DFT results

With SevenNet-l3i5 (machine-learned potential), we obtain for Ca2 La1 O6 Ru1 (R-3) a bulk modulus of 117 GPa. With PET-OMat-S (machine-learned potential), we obtain for Co7 Ir1 (P-6m2) a bulk modulus of 183 GPa. Calculations on cubic SrHfO3 (Pm-3m) (at 12 GPa) with r2SCAN meta-GGA yield a bulk modulus of 230 GPa. With DFT (PBEsol), we obtain for Al a bulk modulus of 83 GPa. In experiments on Al (Fm-3m), the bulk modulus is 75 GPa (293 K). Calculations on Cs3 Sr1 (Pm-3m) with DFT (PBEsol) yield a bulk modulus of 3 GPa. With DFT (PBEsol), we obtain for anatase-type ZrO<sub>2</sub> (I4<sub>1</sub>/amd) a bulk modulus of 183 GPa. Experimentally, ZrO2 (ZrO2 type, 7-coordinated, P21/c) has a bulk modulus of 210 GPa. Calculations on O8 Ta3 W1 (Pmmm) with PET-OMat-S (machine-learned potential) yield a bulk modulus of 221 GPa. With DFT (PBE), we obtain for Cu3 Ge1 (Pm-3m) a bulk modulus of 124 GPa. Calculations on zinc-blende GaAs (F-43m) with MACE-MPA-0 (machine-learned potential) yield a bulk modulus of 65 GPa. In the lab, it shows a bulk modulus of 74.8 GPa. With AM05, we obtain for Cd3 Na2 Te4 (P-43m) a bulk modulus of 30 GPa. Calculations on Ge1 O7 Sc2 Si1 (C2/m) (C2/m ordering, 100% unlike pairs) with SevenNet-0+D3(BJ) (machine-learned potential) yield a bulk modulus of 143 GPa. Calculations on ThFe4Al8 (I4/mmm) with DFT (PBEsol) yield a bulk modulus of 136 GPa. With MACE-MPA-0 (machine-learned potential), we obtain for Hf1 N3 Ti1 Zr1 (P3m1) a bulk modulus of 260 GPa. With SevenNet-0+D3(BJ) (machine-learned potential), we obtain for Sb4SeTe5 (P1) a bulk modulus of 44 GPa. Calculations on Cd1 Pb1 Te2 (Pmn2<sub>1</sub>) with DFT (PBEsol) yield a bulk modulus of 15 GPa. With r2SCAN meta-GGA, we obtain for Y3GaN4 (R-3m) a bulk modulus of 176 GPa. With r2SCAN meta-GGA, we obtain for Ag3 C1 Hf1 (Pm-3m) a bulk modulus of 136 GPa. Calculations on Ca1 Se4 Y2 (Fd-3m) with MACE-MPA-0 (machine-learned potential) yield a bulk modulus of 43 GPa. With r2SCAN meta-GGA, we obtain for PbFCl-type LaOCl a bulk modulus of 76 GPa. Calculations on Zr3Si3N8 (P-6) with DFT (PBE) yield a bulk modulus of 141 GPa. Calculations on Pb1 S1 Se1 Zn1 (P4/mmm) with PET-OMat-S (machine-learned potential) yield a bulk modulus of 55 GPa. Calculations on Ir1 O8 Ru2 Ti1 (Pmmm) with SevenNet-0 (machine-learned potential) yield a bulk modulus of 233 GPa. With PET-OMAD-S (machine-learned potential), we obtain for AgCuAl4 (P4/mmm) a bulk modulus of 84 GPa. With MACE-MPA-0 (machine-learned potential), we obtain for K1 O2 Sb1 (R-3m) a bulk modulus of 72 GPa.